DFT results

Cu2GaAlO4 [P-3m1], -2% biaxial strain in the (0001) plane by PBEsol => mean electron mass 0.54 m_e
Sm5Fe2Bi6 [Pbam] by PBE => volume 29.8 Å³/atom
ZrSi2N4 [Pm], -2% uniaxial strain along [100] by PET-OMAD-S (machine-learned potential) => energy relative to the unstrained cell 1.814 meV/atom, uniaxial stress, positive in tension -2.308 GPa
ordered SnS1.5Se0.5 [Pmc21], -2% uniaxial strain along [010] by PBE+D3(BJ) => energy relative to the unstrained cell 3.297 meV/atom, uniaxial stress, positive in tension -2.223 GPa
NiCu2Zn [P4/mmm] by LDA => lattice constant a 3.493 Å, lattice constant c 3.597 Å, density 9.501 g/cm³, mean distance to the nearest neighbour 2.470 Å; vs measured: a = 3.635, c = 3.635 Å
LaCrGe3 [P63/mmc], no spin by LDA (VWN) (remark: doubtful: it includes the strain energy of another functional's geometry) => energy relative to the ferromagnetic start 29.95 meV per Cr atom
Ba3ZrHf2O9 [Cmmm] by MACE-MPA-0 (machine-learned potential) => lowest optical phonon at the zone centre (negative if imaginary) 76.60 cm⁻¹
TaVO5 [I4mm] by PBE => volume 17.1 Å³/atom; vs measured: TaVO5 (Pnma): volume 16.19 Å³/atom (diffraction)
In2AlP2As [P3m1] by r2SCAN => hole mass (harmonic mean over directions) 0.194 m_e
ordered WS0.75Se1.25 [P3m1], +2% biaxial strain in the (0001) plane, other dimensions held by revTPSS => mean electron mass 0.41 m_e
RbCa2AsSe [I-4m2] by PBE (remark: without LO-TO splitting) => top optical phonon 236 cm-1
Pb2ZrTiO6 [Pmm2] by MACE-MPA-0+D3(BJ) (machine-learned potential) => energy of formation -2.57 eV/atom